Computed values

Y3Rh2Ag in #123
functional: WC
remark: doubtful
density of states within about 0.2 eV of the Fermi level: 0.723 states/eV per atom

ordered Ga0.6Al0.4As0.2Sb0.8 in #160, under uniaxial strain of -2.4% in the [0001] direction, other dimensions fixed
functional: PBEsol
density of states within about 0.2 eV of the Fermi level: 0.049 states/eV per atom
energy relative to the unstrained cell: 5.547 meV/atom
uniaxial stress, positive in tension: -2.706 GPa

KAuH2 in #166
functional: HSE06
calculated smallest direct gap: 4.202 eV

Sc6Al2CN in #225
functional: PET-OMAD-S (machine-learned potential)
longitudinal speed of sound in a polycrystal: 7.969 km/s
transverse speed of sound in a polycrystal: 4.991 km/s
elastic Debye temperature: 632.9 K

Cs3Li2Br5 in Imm2
functional: r²SCAN
lattice constant a: 4.398 Å
lattice constant b: 25.32 Å
lattice constant c: 6.161 Å
density: 3.931 g/cm³
mean distance to the nearest neighbour: 2.992 Å

Pd3Al in #140
functional: LDA+SOC
density of states within about 0.4 eV of the Fermi level: 0.565 states/eV per atom

CsK2Cl3 in #164
functional: r²SCAN
volume: 35 Å³/atom

AcSCl in F-43m, +0.5% biaxial strain in the (111) plane
functional: r²SCAN
remark: without LO-TO splitting
highest zone-center phonon: 220 cm-1

Ta5Nb in P4/mmm
functional: LDA
density of states within about 0.2 eV of the Fermi level: 1.365 states/eV per atom

ordered Sn0.25Ge1.75C in #156, under uniaxial strain of +1% in the [11-20] direction, other dimensions fixed
functional: r²SCAN
remark: without LO-TO splitting
highest zone-center phonon: 668 cm-1

NaAgF6 in #148, +2% uniaxial strain parallel to [1-100]
functional: PBEsol
energy relative to the unstrained cell: 0.158 meV/atom
uniaxial stress, positive in tension: 0.173 GPa

HgZnCdSe3 in #9, -2% uniaxial strain parallel to [010]
functional: HSE06
volume: 27 Å³/atom

rocksalt indium(III) phosphide
functional: TM
volume: 20 Å³/atom
observed: InP (F-43m): volume = 25.41 Å³/atom (diffraction)

NiAs-type SnCu in #194, under biaxial strain of +2.4% in the (10-10) plane, other dimensions fixed
functional: HSE06
remark: without LO-TO splitting
highest zone-center phonon: 195 cm-1

NbTiZnIn in #99, at the lattice parameters of HfTiZnIn
functional: PBEsol
resistivity at 300 K: 26 μΩ cm

TlSe3Cl in #160
functional: HSE06
calculated band gap: 1.9 eV